Calculated properties

rhombohedral Ga2SnSi2Te3 (No. 160) was studied in DFT-HSE06, where its calculated bandgap energy equals 0.83 eV.

VP2O7 (Fdd2) was studied in DFT-PBE, where its average volume per atom equals 13.6 Å³/atom. In the lab, VP2O7 (P21) shows a volume of 12.38 Å³/atom (diffraction).

Ni(OH)2 (P-3m1) was studied in a test of r²SCAN+U+rVV10's magnetic order (no splitting calculated), where its mean altermagnetic spin-splitting energy calculated with the HSE06 hybrid functional equals 0.000 eV.

triclinic RuP3 (No. 2) was studied in DFT-HSE06, where its calculated lowest direct bandgap equals 2.14 eV, its density ρ equals 5.36 g/cc and its energy relative to the most stable decomposition products equals -13 meV per atom.